When Sn$_2$Cu$_3$Li (space group P$\bar{3}$m1, #164) is calculated with PBE, the formation energy from the elements is 0.02 eV per atom.

When WSSe (space group R3m, #160) (biaxial ε$_∥$ = +0.75%, (0001) plane) is calculated with PBE+D3(BJ), the cell volume per atom is 18.7 Å^3/atom.

When Mg3SeTe2 (space group Immm) is calculated with PBEsol, the cell volume per atom is 23.9 Å^3/atom.

When SnO2 (P42/mnm) is measured, the band gap is 3.5 eV (n-type electrode). We ran PBE0 on stannic oxide (space group P4$_2$/nmc, #137) and found that its calculated band-gap energy is 3.32 eV.

Experimentally, HfSi (Pnma) has a formation enthalpy of -34 kcal/mol, or -0.737 eV/atom (298 K, listed as formation energy). We ran PBE on hafnium monosilicide (space group P6$_3$/mmc, #194) (atoms initially in the NiAs-type arrangement) and found that its formation energy from the elements is -0.44 eV per atom.

When Sn$_3$CGe$_2$ (space group I$\bar{4}$m2, #119) (biaxially strained by +2.25% in the (001) plane, cell otherwise fixed) is calculated with r2SCAN+rVV10, the density of states within about 0.2 eV of the Fermi energy is 0.152 states/eV per atom.

We ran r2SCAN+rVV10 on WSeTe (space group P6$_3$mc, #186) and found that its shear modulus (VRH average) is 36.06 GPa, its VRH-averaged elastic modulus E is 86.07 GPa, its c$_{11}$ is 169.6 GPa, its c$_{12}$ is 32.14 GPa and its c$_{13}$ is 11.65 GPa.

When PdRuFe$_2$ (space group P4/mmm, #123) (lattice fixed to that of Fe$_2$CoPd) is calculated with LDA, the calculated band-gap energy is 0.00 eV.

We ran PBEsol on Si$_2$GeSn (space group P3m1, #156) (-1.5% [1$\bar{1}$00] uniaxial strain) and found that its mean transverse normal strain is 0.419 %.

We ran LDA on BiI (space group P63/mmc) and found that its Fermi velocity averaged over the Fermi surface is 4.517 10⁵ m/s.

As measured, unstrained GaAs (F-43m) has a volume of 22.59 Å³/atom (diffraction). We ran rSCAN on gallium(III) arsenide (biaxial ε$_∥$ = -1.5%, (001) plane) and found that its cell volume per atom is 22.5 Å^3/atom.

When a sheet of Cd2SnBr6 (on the lattice of Mg2SnBr6) is calculated with LDA+U, the calculated direct band gap is 2.685 eV.

When MgGaSe2I (space group P2/m) is calculated with r2SCAN, the average electron effective mass is 0.17 m0.

When LaScO3 (Pnma) is measured, the band gap is 6.0 eV (onset of optical conductivity). When lanthanum scandate (space group P3m1, #156) is calculated with revTPSS, the calculated direct band gap is 3.763 eV.

When Sr2OCl2 (space group Cmmm) is calculated with SevenNet-0 (machine-learned potential), the lowest zone-center optical phonon frequency (negative if imaginary) is -55.10 1/cm.

We ran LDA on Sn2S3Se (space group Pmc21) (remark: doubtful) and found that its hole effective mass (harmonic mean over directions) is 0.669 m0.

We ran PET-MAD-S 1.6 (machine-learned potential) on W$_2$ScNaO$_8$ (space group I$\bar{4}$, #82) (remark: without LO-TO splitting) and found that its ω$_{max}$(Γ) is 928 1/cm.

We ran HSE06@PBE on Al2AsSb (space group R3m) (+1.6% biaxial strain in the (0001) plane, other dimensions held) and found that its calculated direct band gap is 0.820 eV.

When Cs2AuAlI6 (space group P4/mmm) is calculated with r2SCAN, the theoretical density is 5.224 g/cm^3, the average nearest-neighbor distance ⟨d$_{NN}$⟩ is 3.057 Å, the lattice parameter along the a axis is 5.767 Å, the unit-cell edge length c is 11.96 Å and the avg. NN distance at the Al site (6 neighbors) is 2.816 Å.

We ran PBEsol+D3(BJ) on Li4SrN2 (space group I41/amd) (-1% biaxial strain in the (001) plane) and found that its average electron effective mass is 0.26 m0.

We ran revPBE on SnMgLi$_2$Y$_2$ (space group P$\bar{6}$m2, #187) and found that its density of states within about 0.2 eV of the Fermi energy is 0.948 states/eV per atom.

We ran PBE on PtHfSi$_2$ (space group Pmn2$_1$, #31) (biaxial ε$_∥$ = +1.5%, (100) plane) and found that its density of states within about 0.2 eV of the Fermi energy is 0.292 states/eV per atom, its elastic strain energy is 4.105 meV/atom and its average in-plane stress (tensile positive) is 2.701 GPa.

When PtCuAl2 (space group P2/m) is calculated with r2SCAN, the density of states within about 0.2 eV of the Fermi energy is 0.297 states/eV per atom and the Fermi velocity averaged over the Fermi surface is 7.992 10⁵ m/s.

Measurements on unstrained Sc2O3 (Ia-3) find a volume of 11.92 Å³/atom (diffraction). When Sc2O3 (space group R3m) (+2.4% uniaxial strain along [11-20]) is calculated with PBEsol, the cell volume per atom is 12.1 Å^3/atom.